Simulation summary

[r2SCAN+U] Ca4Mn3SnO12 in P21/c (remark: the magnetic order is undecided): net magnetization = 0.15 μB per atom
[r²SCAN] Mn3CrO6 in Ia-3, cubic: atomic volume = 10.3 Å³ per atom
[HSE] Rb2SnBr4 in Cmce, orthorhombic: calculated VBM–CBM gap = 1.73 eV
[GGA-PBE] La2Y2Sc2O9 in C2/m: atomic volume = 14.1 Å³ per atom
[r2SCAN+U] TlCrCl3 in I4/mcm, tetragonal: atomic volume = 24.9 Å³ per atom
[r2SCAN+rVV10] Cd2Mn3Te5 in Cm, monoclinic: ΔH_f = -0.46 eV/atom
[GGA-PBE] barium chloroiodide (BaICl) in Pnma, orthorhombic: net magnetization = 0.00 μB per atom
[r2SCAN+rVV10] KCu5S3 in Pmma, orthorhombic: calculated VBM–CBM gap = 0.37 eV
[r²SCAN] MgSiN2 in R-3m: calculated VBM–CBM gap = 5.11 eV; vs experiment: MgSiN2 (wurtzite-type superstructure, orthorhombic, Pna21): band gap 5.6 eV (powder, X-ray absorption and emission spectroscopy)
[r2SCAN+rVV10] Cs2TiSiS5 in P-1, triclinic: atomic volume = 32.2 Å³ per atom
[HSE] Y2Cu2TeSe3 in Cm, monoclinic: atomic volume = 24.5 Å³ per atom
[r2SCAN+rVV10] VP2O7 in P2_1, monoclinic (remark: the magnetic order is undecided): maximum local magnetic moment = 0.81 μ_B, magnetisation μ_0M = 0.09 T, energy of the lowest non-ferromagnetic order relative to the ferromagnetic state = 0.0 meV per magnetic atom